DFT results

rhombohedral YNiO₃ (yttrium nickelate) (R-3c, rhombohedral) by HSE → density of states within about 0.2 eV of the Fermi level 0.258 states/eV per atom
tetragonal CdPd₅As (P4/mmm, tetragonal) by r2SCAN-L → volume 16.5 Å³ per atom
SrMgZnGa2 (I-4m2), at 3 GPa by PET-OMat-S (machine-learned potential) → lowest optical phonon at the zone centre (negative if imaginary) 90.76 cm⁻¹
trigonal Cs₃Nb₂BiO₉ (P-3m1, trigonal) by MACE-MPA-0 (machine-learned potential) → bulk modulus 59 GPa
tetragonal HfNi₂Si₂ (I4/mmm, tetragonal) by r²SCAN → formation energy -0.77 eV per atom
monoclinic Sr₂La₂O₂Te₃ (C2/m, monoclinic) by HSE → elastic Debye temperature 187.6 K
trigonal KLaHgBr₆ (P312, trigonal), at 1 GPa by LAK → volume 35.7 Å³ per atom
orthorhombic Y₄P₃Sb (Cmmm, orthorhombic), on the lattice of Y4As3Sb by r2SCAN+SOC → density of states within about 0.2 eV of the Fermi level 0.078 states/eV per atom
YRu2Zn2C (P4/mmm) by HSE → elastic constant C33 237.3 GPa, elastic constant C44 63.66 GPa, Poisson's ratio (Hill average) 0.272, longitudinal speed of sound in a polycrystal 6.022 km/s, transverse speed of sound in a polycrystal 3.373 km/s, elastic Debye temperature 453.8 K
VNi6Sn (P4/mmm) by HSE → calculated band gap 0.00 eV
orthorhombic Li₃Y₆Al₂In (Immm, orthorhombic) by GGA-PBEsol → lowest optical phonon at the zone centre (negative if imaginary) 55.45 cm⁻¹
V (Im-3m), -1.5% uniaxial strain along [111] by PET-OMAD-S (machine-learned potential) → energy relative to the unstrained cell -0.099 meV/atom, uniaxial stress, positive in tension 0.110 GPa
monoclinic SnMoS₄ (Cm, monoclinic) by rVV10 → density of states within about 0.2 eV of the Fermi level 0.357 states/eV per atom, shear modulus (Hill average) 17.71 GPa, Young's modulus (Hill average) 45.72 GPa, Poisson's ratio (Hill average) 0.290
rhombohedral GaS (gallium monosulfide) (R-3m, rhombohedral), -1% uniaxial strain along [11-20] by LDA → volume 20.4 Å³ per atom; vs experimental value: unstrained GaS (P63/mmc): volume 21.57 Å³/atom (diffraction)
tetragonal ZrNi₆Al (P4/mmm, tetragonal), +3% biaxial strain in the (110) plane, other dimensions held by HSE → density of states within about 0.2 eV of the Fermi level 0.522 states/eV per atom, energy relative to the unstrained cell 26.98 meV/atom, mean in-plane stress, positive in tension 11.29 GPa
orthorhombic TiFeO₃ (Amm2, orthorhombic) by SevenNet-0 (machine-learned potential) → volume 12.3 Å³ per atom; vs experimental value: TiFeO3 (R-3): volume 10.53 Å³/atom (diffraction)
orthorhombic Li₃Cl₂At (Imm2, orthorhombic) by rev-vdW-DF2 → volume 24.7 Å³ per atom
tetragonal SrCaO₂ (I4₁/amd, tetragonal) by optB88-vdW → bulk modulus 103 GPa
Bi2S2ICl (Pm) by r2SCAN+D4 (remark: doubtful: it includes the strain energy of another functional's geometry) → energy of mixing from BiSCl and BiSI in the P3m1 structure 4.044 meV/atom
trigonal AlBN₂ (P3m1, trigonal), +1% biaxial strain in the (0001) plane, other dimensions held by LDA → energy relative to the unstrained cell 3.073 meV/atom, mean in-plane stress, positive in tension 6.028 GPa
tetragonal Li₄OI₂ (I4/mmm, tetragonal) by r²SCAN → calculated band gap 4.95 eV
orthorhombic BaCu₄Sb₂ (Cmmm, orthorhombic) by r²SCAN → volume 21.3 Å³ per atom
trigonal Mn₃HgSe₂Te₂ (P3m1, trigonal) by PET-OMat-S (machine-learned potential) (remark: not the ground state; without LO-TO splitting) → highest zone-center phonon 210 cm⁻¹
LaCaSi4 (P-3m1), on the lattice of SrCaSi4 by WC → density of states within about 0.2 eV of the Fermi level 0.363 states/eV per atom